Calculated properties

r²SCAN run on tetragonal Ag2CuVTe4 [P-42m] finished: volume = 30 Å³ per atom
HSE12+SOC run on BeHg3S2Te2 [Cm] finished: volume = 27 Å³ per atom
WC run on CuNiAl12 [R-3] finished: volume = 15 Å³ per atom
r²SCAN run on tetragonal Hf3Si2 [P4/mbm] finished: volume = 18 Å³ per atom
PBEsol run on cubic IrRhZnAl [F-43m] finished: volume = 13 Å³ per atom
r²SCAN+rVV10 run on tetragonal ordered Ta0.75Nb0.25Sn2 [P422] finished: volume = 22 Å³ per atom
r²SCAN+rVV10 run on Pb2Sn2Se3Te [Amm2] finished: volume = 29 Å³ per atom
PBEsol run on trigonal IrCu3Al6 [P3m1] finished: volume = 15 Å³ per atom
r²SCAN run on tetragonal MgZr2In [P4/mmm] finished: volume = 22 Å³ per atom
r²SCAN run on monoclinic BaHfAsPO8 [Cm] finished: volume = 15 Å³ per atom
PBEsol run on tetragonal chromium monoboride finished: volume = 8 Å³ per atom; vs observed: CrB (Cmcm): volume 8.50 Å³/atom (diffraction)
PBEsol run on orthorhombic Ir3Ni [Fmmm] finished: volume = 13 Å³ per atom
r²SCAN run on orthorhombic SrCa2In2Ge [Cmcm] finished: volume = 30 Å³ per atom
PBEsol run on Cr3WB4 [Pc] finished: volume = 9 Å³ per atom
r²SCAN run on monoclinic Pb4CdSeS2Te2 [C2/m] finished: volume = 29 Å³ per atom
HSE06 run on CdBe2SeS2 [Cc] finished: volume = 18 Å³ per atom